formula & space group & case & functional & computed lowest direct bandgap [eV] & expt. \\
\hline
Zr2SSe3 & #156 & - & rSCAN & 1.169 & - \\
K4AgAuSbAs & #8 & - & PBEsol+D3 & 1.127 & - \\
Sn2Ge2SeS2Te & Pm & - & TASK & 0.920 & - \\
CuGaSiO4 & #9 & (001) biaxial strain, ε = +3% & HSE06+D4 & 2.225 & - \\
corundum-type In2O3 & - & - & r²SCAN & 1.867 & In2O3 (bixbyite, Ia-3): band gap 2.9 eV \\
monoclinic ZrO2 & P21/c & +1% uniaxial strain along [010] & HSE06@PBE & 5.655 & unstrained ZrO2 (monoclinic, P21/c): smallest direct gap 5.3 eV (electron energy loss spectroscopy) \\
BaHBr & P4/nmm & - & HSE06@PBE & 4.224 & - \\
LuGaO3 & P63/mmc & - & RPBE & 2.875 & - \\